Compound	Symmetry	Case	Method	Remark	Result	expt.
intermetallic AgNi₂Al	F-43m	-	CHGNet 0.3.0 (machine-learned potential)	-	atomic volume 13.1 Å³ per atom	-
In₂TeS	Fmmm	at 4 GPa	PBEsol	-	unit cell dimension a 6.855 Å; unit cell dimension b 10.67 Å; unit-cell parameter c 10.78 Å; theoretical density 6.558 g/cc; mean NN distance 2.761 Å	-
HfTiNb2N4	P2/m	+0.75% biaxial strain in the (001) plane	PBEsol	-	unit cell dimension a 5.367 Å; unit cell dimension b 3.109 Å; unit-cell parameter c 5.351 Å; theoretical density 9.244 g/cc; mean NN distance 2.167 Å; shortest Hf–neighbor distance in the first coordination shell 2.185 Å	-
Sn₂GeSiO₈	Cmmm	-1% biaxial strain in the (010) plane	rigid-ion Morse (force field)	-	atomic volume 10.2 Å³ per atom	-
Hg₄Te₃Se	P-43m	on the lattice of Cd4Te3Se	LDA	-	incompressibility 54 GPa	-
Co	Fm-3m	-	optB86b-vdW	-	C12 185.3 GPa; C44 154.9 GPa; largest atomic spin magnetic moment 1.631 μ_B	C12 160 GPa (298 K), C44 92 GPa (298 K); Co (cubic close-packed (fcc), nanocrystalline, Fm-3m): ordered moment 1.8 μB (film, 21.6 nm, for Co, 300 K, SQUID magnetometry)
La4O3Te3	P2/m	-	PBEsol	-	mean radius of the first coordination shell around the tellurium site 3.192 Å	-
hexagonal tungsten mononitride	P-6m2	-	r²SCAN	without LO-TO splitting	highest optical phonon frequency at Γ 481 cm⁻¹	-
VAsBr	P3m1	+1% uniaxial strain along [1-100]	PBE+D3(BJ)	-	unit cell dimension a 3.357 Å; unit-cell parameter c 6.018 Å; theoretical density 5.847 g/cc; mean NN distance 2.498 Å; shortest As–neighbor distance in the first coordination shell 2.470 Å; largest As–ligand distance in the first coordination shell 2.478 Å	-
Ge₂SbAlTe₅	P3m1	-	rev-vdW-DF2	-	theoretical density 6.052 g/cc; mean NN distance 2.911 Å; unit cell dimension a 4.185 Å; unit-cell parameter c 16.86 Å; average distance from the Al site to its 6 nearest neighbors 2.878 Å	-
ScIn₃O₆ (scandium indium oxide)	R3	-	SevenNet-0+D3(BJ) (machine-learned potential)	-	enthalpy of formation -2.16 eV per atom	-
Ruddlesden-Popper barium orthoplumbate	I4/mmm	-	PBE	-	lowest ω_opt(Γ) (< 0 if imaginary) 62.53 cm⁻¹	-
GaS	-	sheet, on the lattice of GaSe	r²SCAN+D3(BJ)	-	calculated minimum direct energy gap 2.128 eV	-
zinc-blende SiGe	F-43m	-	rev-vdW-DF2	-	atomic volume 22.0 Å³ per atom	-
Ag₅FBr₄	I4/mmm	-	PBE	doubtful: so small a gap may close between the k-points	calculated energy gap 0.09 eV	-
lanthanum silver oxysulfide (LaAgOS)	P4/nmm	-	PBE+D3(BJ)	-	atomic volume 18.4 Å³ per atom	volume 18.53 Å³/atom (diffraction)
Li₃AuO (lithium gold oxide)	Pm-3m	-	SCAN	-	atomic volume 12.2 Å³ per atom	-
YTaO4	P21	-	AM05	doubtful: it includes the strain energy of another functional's geometry	enthalpy of formation -3.16 eV per atom	YTaO4 (M' monoclinic, P2/c): formation enthalpy -2067 kJ/mol (powder, 298 K, oxide melt solution calorimetry with literature oxide enthalpies)
K₂ClBr	P4mm	-	LDA	-	calculated minimum direct energy gap 4.606 eV	-
GaAlNP	P3m1	-2.4% uniaxial strain along [11-20]	PBEsol	without LO-TO splitting	highest optical phonon frequency at Γ 663 cm⁻¹	-
intermetallic Ru₂Ni	Fm-3m	-	RPBE	-	atomic volume 15.0 Å³ per atom	-
TiSnS4	P-3m1	-	optB86b-vdW	-	CBM effective mass 0.69 m_0	-
SnGeSiN₄	Pm	-1% biaxial strain in the (001) plane	HSE06@PBE	-	calculated minimum direct energy gap 2.900 eV	-
Mo₃WS₈ (molybdenum tungsten sulfide)	Imm2	+1.5% biaxial strain in the (010) plane, other dimensions held	LDA	-	directional harmonic mean hole mass ⟨1/m_h*⟩⁻¹ 0.613 m_0; strain energy 7.226 meV/atom; mean biaxial stress (tension positive) 4.415 GPa	-